## monoclinic TaLaO4 (space group P21/c, No. 14), +1% axial strain in the [010] direction
MS2 results
calculated Eg (direct): 3.737 eV

## Ni5Fe2Co3 (space group P4/mmm, No. 123)
MEAM (force field) results
volume: 11.3 Å^3/atom

## AgSe2NbO7 (space group Cmcm, No. 63)
HSE06 results
calculated bandgap energy: 2.78 eV
experiment: band gap 3.12 eV (powder, 295 K, diffuse reflectance)

## Ba2Ge2S3Se3 (space group C2/m, No. 12)
rev-vdW-DF2 results
mass density: 5.068 g/cm^3
average nearest-neighbour interatomic distance: 2.761 angstrom
unit-cell parameter a: 13.53 angstrom
lattice parameter b: 3.970 angstrom
length of lattice vector c: 9.271 angstrom
β angle of the conventional unit cell: 97.82 deg

## SnHfSrBaO6 (space group Pmmm, No. 47), -1.6% axial strain in the [010] direction
r2SCAN+SOC results
total energy per atom referenced to zero strain: 2.904 meV atom⁻¹
uniaxial tensile stress (negative in compression): -4.170 GPa

## SnHg5 (space group R32, No. 155)
r2SCAN+SOC results
remark: doubtful: it includes the strain energy of another functional's geometry
E_form: 0.09 eV per atom

## Al2Ga2P3As (space group Cm, No. 8)
LDA results
direction-averaged hole mass mh (harmonic mean): 0.274 m_e

## hexagonal La2O3, +2% axial strain in the [1-100] direction
PBEsol results
remark: doubtful
direction-averaged hole mass mh (harmonic mean): 1.454 m_e

## ZrCrAgSe4 (space group P2/m, No. 10)
r2SCAN results
remark: doubtful: it includes the strain energy of another functional's geometry
E_form: -0.98 eV per atom

## TiNb2HfO8 (space group Cmm2, No. 35), +4.5% (010) biaxial strain, out-of-plane dimension fixed
LDA results
remark: doubtful: the average over energy may be far from the value at the Fermi level itself, and can even change the other way
D(E) averaged from about 0.4 eV below to about 0.4 eV above EF: 0.527 states/eV per atom

## VBiO2Se2 (space group Cmmm, No. 65)
PBE results
E_form: -0.91 eV per atom

## Al2PAs (space group R3m)
r2SCAN results
volume: 21.7 Å^3/atom

## InSe (space group P63/mmc), started as wurtzite
PBE+D3(BJ) results
D(E) averaged from about 0.2 eV below to about 0.2 eV above EF: 0.504 states/eV per atom
average Fermi velocity: 6.042 10⁵ m/s
elastic modulus C11: 35.28 GPa
elastic modulus C12: 51.39 GPa
elastic modulus C13: 23.32 GPa
elastic modulus C33: 103.5 GPa

## ordered In0.5Ga0.5S (space group R3m, No. 160), +2% (0001) biaxial strain, out-of-plane dimension fixed
LDA results
direction-averaged hole mass mh (harmonic mean): 0.213 m_e
total energy per atom referenced to zero strain: 6.904 meV atom⁻¹
mean biaxial stress (tension positive): 2.320 GPa

## ordered Ta0.5Nb0.5O2 (space group Pmn21, No. 31)
PBEsol results
volume: 11.7 Å^3/atom

## Al6GaAs6P (space group R3m, No. 160)
MACE-MPA-0 (machine-learned potential) results
elastic modulus C44: 31.88 GPa